Simulation summary

At the r²SCAN+rVV10 shifted to the HSE06 gap level, LiSr2InBr6 (space group R3) shows a refractive index at long wavelengths of 1.86, an electronic permittivity of 3.44, a refractive index at 589 nm of 1.91, a birefringence at long wavelengths of 0.013, a birefringence at 589 nm of 0.009 and a Abbe number of 20.
According to r²SCAN+rVV10 shifted to the HSE06 gap, SnS (space group I4/m) has a refractive index at long wavelengths of 2.92, an electronic permittivity of 8.55, a refractive index at 589 nm of 3.57, a birefringence at long wavelengths of 0.260, a birefringence at 589 nm of 0.662 and an onset of direct absorption at 1 per μm of 1.93 eV. When SnS (Pnma) is measured, the electronic permittivity is 14 (single crystal, along c, 300 K, oscillator fit to polarised far-infrared reflectivity). When SnS (orthorhombic) is measured, the refractive index is 3.6 (single crystal, infrared, extrapolated to zero wavelength, excluding lattice and free-carrier parts, infrared reflection).
According to r²SCAN+U shifted to the HSE06 gap, Na2ZnCoF6 (space group P21/c) has a refractive index at long wavelengths of 1.46, an electronic permittivity of 2.14, a refractive index at 589 nm of 1.47, a birefringence at long wavelengths of 0.003, a birefringence at 589 nm of 0.003 and a Abbe number of 74.
According to r²SCAN+U shifted to the HSE06 gap, La<sub>2</sub>ZnVO<sub>6</sub> (space group P2<sub>1</sub>/c) has a refractive index at long wavelengths of 2.17, an electronic permittivity of 4.73, a refractive index at 589 nm of 2.23, a birefringence at long wavelengths of 0.090, a birefringence at 589 nm of 0.104 and a Abbe number of 27.